Calculated properties

| Crystal | Symmetry | System | Method | Remark | Calculated band-gap energy [eV] | experimental value |
|---|---|---|---|---|---|---|
| In₃GaP₄ | No. 25 | - | HSE06@PBE | - | 1.56 | In0.75Ga0.25P (P63mc): band gap 1.6 eV (nanostructure, 10 K, photoluminescence assigned to band-to-band emission) |
| PtSn₂Nb₂S₁₀ | No. 8 | +1.5% shear strain between [001] and [010] | DFT (PBEsol) | doubtful: the cells may differ in a second way, such as a distortion that only some of them made, so their differences needn't come from the stated change | 0.18 | - |
| Ge2As2STe4 | R3m | +2% biaxial strain in the (0001) plane, other dimensions held | rev-vdW-DF2 | - | 0.33 | - |
| La₃AlN | No. 221 | on the lattice of Er3AlN | DFT (PBE) | - | 0.00 | - |
| SrO | No. 129 | - | PBE0@PBE | - | 5.57 | SrO (Fm-3m): band gap 5.7 eV |
| CdI2-type FeCl₂ | - | started as octahedral (1T) | rev-vdW-DF2 | - | 0.00 | - |
| SnPtS₄ | - | two-dimensional crystal, +2% biaxial strain in its plane | HSE06@PBE | - | 2.17 | - |
| CuC5N3H4S | P21 | at 6 GPa | HSE06 hybrid DFT | - | 2.35 | - |
| Cd₂SSe | No. 156 | - | PBE0@PBE | - | 2.33 | - |
| K₃MoBr₆ | No. 225 | - | AM05 | - | 1.18 | - |
| TlYS2 | R-3m | - | GW (G0W0 from PBEsol) | - | 2.22 | - |
| CaHfAg2Sn4 | P4/mmm | - | RPBE | - | 0.00 | - |
| BaZnPF | P4/nmm | - | GW (G0W0 from PBEsol) | - | 1.19 | - |
| SnSi11 | C2 | - | r2SCAN meta-GGA | - | 0.70 | - |
| Ba₂ZrTiO₆ | No. 123 | at 16 GPa | HSE03 | - | 3.77 | Ba2ZrTiO6 (alloy, Pm-3m) at ambient pressure: band gap 3.3 eV (diffuse reflectance) |
| dhcp Pd | - | - | optB88-vdW | - | 0.00 | Pd (phase not stated): band gap 0 eV (a metal, no gap) |
| InAlPAs | No. 156 | - | DFT-LDA | - | 1.16 | - |
| Li₃VO₄ | No. 31 | at 3 GPa | DFT (PBE) | - | 4.04 | Li3VO4 (Pmn21) at ambient pressure: optical gap 3.87 eV (single crystal, UV-visible transmission edge) |
| chalcopyrite LiInSe₂ | - | - | TASK | - | 3.02 | LiInSe2 (orthorhombic, Pna21): band gap 2.86 eV (direct) |
| ZrO₂ | No. 12 | - | DFT (PBE) | - | 4.35 | ZrO2 (phase not stated): band gap 5.8 eV |
| SiGe | Imm2 | on the lattice of SiSn | DFT (PBE) | - | 0.00 | Si0.5Ge0.5 (alloy, amorphous): optical gap 1.45 eV (film, hydrogenated a-Si,Ge:H, about 50 at.% Ge, glow discharge, Tauc plot) |
| Cd₅ZnSSe₅ | No. 6 | - | HSE06@PBE | - | 1.33 | - |
| Cd₅Se₂Te₃ | No. 8 | - | HSE06@PBE | - | 1.18 | CdSe0.4Te0.6 (alloy): band gap 1.32 eV (minimum of gap versus composition) |
| HgZnSeTe | No. 160 | - | r2SCAN meta-GGA | doubtful: the gap is so narrow that the bands may be crossed or inverted | 0.12 | - |